Fe2Ni2PdPt3 (Pmm2, No. 25) by EAM (force field) -> volume 12.8 Å^3/atom
SeTeW (Pm, No. 6), -1% biaxial strain in the (001) plane by PBE+D3(BJ) -> volume 22.7 Å^3/atom
CoHfNiSi2 (I-4m2, No. 119), -1.6% biaxial strain in the (001) plane by DFT-PBEsol -> volume 12.9 Å^3/atom
CrN3Ti2 (Immm, No. 71), -1.6% biaxial strain in the (001) plane by SevenNet-0 (machine-learned potential) -> volume 9.2 Å^3/atom
MnRh (Pm-3m) by SCAN -> volume 13.6 Å^3/atom; vs expt.: volume = 14.20 Å³/atom (diffraction)
CrSb2 (Pnn2, No. 34), -3.6% uniaxial strain along [010] by DFT-PBEsol -> volume 21.5 Å^3/atom; vs expt.: unstrained CrSb2 (Pnnm): volume = 22.59 Å³/atom (diffraction)
AuO2V (R-3m, No. 166) by PBE+D3(BJ) -> volume 13.3 Å^3/atom
BaCeNaO6Sb (F-43m, No. 216) by DFT-PBEsol -> volume 14.8 Å^3/atom
Ag4ClI3 (P3m1, No. 156) by PBE+D3(BJ) -> volume 29.3 Å^3/atom
HgZnTe2 (R3m) by PET-OMat-S+D3(BJ) (machine-learned potential) -> volume 31.6 Å^3/atom
InAl3N4 (P3m1) by r2SCAN+D3(BJ)-ATM -> volume 11.5 Å^3/atom
NbNi3 (Pmmn), -1% biaxial strain in the (001) plane by DFT-PBE -> volume 12.2 Å^3/atom; vs expt.: unstrained NbNi3 (Pmmn): volume = 12.44 Å³/atom (diffraction)
La2MgO6Ti (P4/mmm, No. 123) by DFT (r2SCAN) -> volume 12.0 Å^3/atom; vs expt.: La2MgO6Ti (P21/c): volume = 12.10 Å³/atom (diffraction)
O8Si3Sn (P1, No. 1) by MACE-MPA-0 (machine-learned potential) -> volume 19.2 Å^3/atom
CGe2OS (Cc, No. 9), +1.5% biaxial strain in the (001) plane by DFT-PBE -> volume 18.7 Å^3/atom
C3HfMoTa (C2/c, No. 15) by DFT-PBE -> volume 11.3 Å^3/atom
MoNbO4 (C2/m, No. 12) by DFT (r2SCAN) -> volume 11.4 Å^3/atom
LiMnO2 (P2/c), at 6 GPa by DFT-PBE -> volume 8.9 Å^3/atom; vs expt.: LiMnO2 (Pmmn) at ambient pressure: volume = 9.23 Å³/atom (diffraction)
SiO2 (P6322), +1.2% biaxial strain in the (0001) plane by DFT-PBE -> volume 16.6 Å^3/atom; vs expt.: unstrained SiO2 (P3121): volume = 12.56 Å³/atom (diffraction)
Ge3SiSn2 (Cm, No. 8), +1% uniaxial strain along [010] by DFT (r2SCAN) -> volume 26.2 Å^3/atom
Ti4Ga2CN (P-3m1) by DFT-PBEsol -> volume 13.0 Å^3/atom
Hg2SeTe (R3m, No. 160) by PBE+D3(BJ) -> volume 32.3 Å^3/atom
Fe2Pd (P-3m1, No. 164) by PET-OMat-S (machine-learned potential) -> volume 13.3 Å^3/atom
GeWO5 (Pmma), +1% uniaxial strain along [100] by DFT-PBE -> volume 11.2 Å^3/atom
Co2NiS2Sn2 (C2/m, No. 12), +1% uniaxial strain along [001] by MACE-MPA-0 (machine-learned potential) -> volume 15.9 Å^3/atom
HfO8Ti3 (Cm, No. 8) by PET-MAD-S 1.6+D3(BJ) (machine-learned potential) -> volume 12.5 Å^3/atom
fcc Ni by DFT-PBEsol -> volume 10.4 Å^3/atom; vs expt.: volume = 10.94 Å³/atom (diffraction)
Ni2AuAg (Pmm2) by MACE-MPA-0 (machine-learned potential) -> volume 14.7 Å^3/atom
NaCl-type SeSn by DFT-PBEsol -> volume 26.3 Å^3/atom; vs expt.: volume = 27.27 Å³/atom (diffraction)
KLaO6Ti2 (Amm2, No. 38) by DFT-PBEsol -> volume 11.8 Å^3/atom
BN3Sc2 (P-3m1, No. 164) by PET-OMat-S (machine-learned potential) -> volume 9.5 Å^3/atom
BaCaZr2O6 (P4/mmm) by DFT-PBEsol -> volume 14.2 Å^3/atom